Calculated properties

Task: estimate the r²SCAN+U+rVV10 result for TiO(SO3) (space group R-3m).
Answer: mass per unit volume 2.74 g/cm³ and formation energy with respect to competing phases 293 meV/atom

Q: What does r²SCANh give for double perovskite RuNiLa₂O₆?
A: The mean atomic volume is 12.2 Å³/atom.
In the lab, RuNiLa2O6 (P21/c) shows a volume of 12.28 Å³/atom (diffraction).

Q: What does HSE06 give for neodymium orthoferrite (FeNdO₃)?
A: The average altermagnetic splitting ⟨ΔE⟩ from HSE06 is 0.013 eV.

Q: What does r2SCAN give for CrNiO₄ (space group Cmcm, #63)?
A: The total magnetic moment per atom is 0.00 μ_B/atom.

Task: estimate the r²SCAN+rVV10 result for SnOS (space group P1̄, #2).
Answer: enthalpy of formation -1.08 eV/atom

Q: What does r2SCAN give for KTi(CN2)2 (space group P-3m1)?
A: The G-modulus is 26 GPa and the Young's modulus E is 69 GPa.

Q: What does r²SCAN+U give for Co₃Cu₂O₅ (space group R3m, #160)?
A: The maximum magnetic moment on an individual atom is 2.32 Bohr magnetons, the J_s is 0.00 T and the min(E_non-FM) − E_FM is -106 meV per magnetic atom.

Q: What does r2SCAN give for Co₉MnZrTm₅Si₂ (space group P3m1, #156)?
A: The bulk modulus B_0 is 128 GPa.

Q: What does r²SCAN+U give for La2Co2O5 (space group Pnma)?
A: The G-modulus is 38 GPa and the Young's modulus E is 103 GPa.

Q: What does r2SCAN give for Ni₃ScH (101̄3) (space group P6₃/mmc, #194) (spin polarisation off)?
A: The surface energy γ is 1.93 J m⁻².

Task: estimate the r²SCAN+U result for Ca2MgFeSi4O12 (space group C2).
Answer: theoretical band-gap energy 3.37 eV

Task: estimate the r²SCAN+rVV10 result for ScBiTe₃ (space group C2/m, #12).
Answer: mean atomic volume 32.7 Å³/atom

Q: What does r²SCAN+rVV10 give for FeY₂S₄ (space group R3̄m, #166)?
A: The enthalpy of formation is -1.71 eV/atom.

Task: estimate the r2SCAN result for ZrMgN₂ (space group Pmmn, #59).
Answer: total magnetic moment per atom 0.00 μ_B/atom

Q: What does HSE06 give for MnOF (space group Pmmn)?
A: The theoretical minimum direct energy gap is 1.30 eV.

Task: estimate the r2SCAN result for CrY (space group Pm3̄m, #221) (spin polarisation off).
Answer: mean atomic volume 20.0 Å³/atom